Calculated properties

Li3PSeS3 in Cm, No. 8; PBE+D4; computed bandgap energy 2.4 eV
In2WO6 (001) in P42/mnm, No. 136, 4.8 Å film; DFT-HSE06; computed bandgap energy 2.3 eV
zinc-blende GaN in F-43m; PBEsol+D3; computed bandgap energy 1.9 eV; vs measured: band gap = 3.23 eV (zincblende, direct, modulated photoreflectance)
ZnSnO3 in R32, No. 155; GW (G₀W₀@PBE); computed bandgap energy 2.4 eV; vs measured: ZnSnO3 (R-3): optical gap = 3.7 eV (at an unstated temperature, by optical absorption)
KLiTaNbO6 in F-43m, No. 216; PW91; computed bandgap energy 2.0 eV
Ru2Pt in C2/m, (110) surface, 10.4 Å film; DFT-r2SCAN; computed bandgap energy 0.0 eV
zinc-blende GaSb (110), 12.8 Å film; PBE0@PBE; computed bandgap energy 1.6 eV; vs measured: bulk GaSb (zincblende, F-43m): band gap = 0.73 eV (300 K)
ScInN2 in R3m; DFT-PBEsol; computed bandgap energy 1.3 eV
TaW2Mo (010) in Cmm2, No. 35, 6.8 Å film; DFT (LDA); computed bandgap energy 0.0 eV
fluorite-type LaH2 (110), 9.9 Å film; r²SCAN+D4; computed bandgap energy 0.0 eV; vs measured: bulk LaH2 (Fm-3m): band gap = 0 eV (a metal, no gap)
Y3Sc2InN6, thin (010)-oriented layer, about 7 Å thick ({110} on the underlying tetragonal axes); AM05; computed bandgap energy 0.7 eV
β-quartz GeO2; WC; computed bandgap energy 3.3 eV; vs measured: GeO2 (amorphous): optical gap = 5.6 eV (absorption edge, fused glass)
KNiFeAs2 (100) in I-4m2, No. 119, 7.6 Å film; DFT-PBE (remark: doubtful); computed bandgap energy 0.0 eV
PbSe, thin (110)-oriented layer, about 9 Å thick, with Mg for the outermost Pb; HSE06@PBE; computed bandgap energy 1.7 eV
Ge3Bi3Sb2AsSe12, sheet; DFT-HSE06; computed bandgap energy 0.3 eV
RbAsF6 in R-3, No. 148; DFT-PBEsol; computed bandgap energy 5.2 eV
cassiterite (SnO2); HSE06@PBE; computed bandgap energy 2.7 eV; vs measured: band gap = 3.6 eV (n-type)
GeSi2N4 in P21/m, No. 11; HSE06@PBE; computed bandgap energy 5.2 eV
Zr3Se2S4, free-standing 2D crystal; DFT-PBE; computed bandgap energy 0.9 eV
NbP (110) in I41md, No. 109, 3.5 Å film; DFT-HSE06; computed bandgap energy 0.0 eV; vs measured: bulk NbP (I41md): band gap = 0 eV (a metal, no gap)
In2AlP3 (11-20) in P3m1, No. 156, 4.1 Å film; PBEsol+D3; computed bandgap energy 2.0 eV
Ti2MnOs in Fm-3m, No. 225; DFT-r2SCAN (remark: doubtful); computed bandgap energy 0.0 eV
HfZrSn2O8 in P222, No. 16; vdW-DF; computed bandgap energy 2.5 eV
SnGeO4 in Cmmm, (100) surface, 6.5 Å film; DFT-HSE06; computed bandgap energy 2.7 eV
CSn7 in P-43m, No. 215; DFT-r2SCAN; computed bandgap energy 0.0 eV
As2S3 in P-1, sheet, 1 layer; HSE06@PBE; computed bandgap energy 3.1 eV; vs measured: bulk As2S3 (amorphous): optical gap = 2.32 eV (300 K, liquid quenched)
Li2AlGaI8 in I-42m; rev-vdW-DF2; computed bandgap energy 0.0 eV
Li4NH (001) in I41/a, No. 88, 4.9 Å film; DFT-r2SCAN; computed bandgap energy 1.3 eV
clinopyroxene MgGeO3; HSE06@PBE; computed bandgap energy 4.3 eV; vs measured: MgGeO3 (Pbca): optical gap = 5.68 eV (polycrystal, 295 K, diffuse reflectance)
In5P2AsSb2 in Cm, No. 8; HSE03; computed bandgap energy 0.3 eV
Mo2CoNi (110) in Pmmm, No. 47, 4.3 Å film; DFT-PBE; computed bandgap energy 0.0 eV
YAlO3 (11-20) in R-3c, No. 167, 5.3 Å film; HSE06@PBE; computed bandgap energy 5.5 eV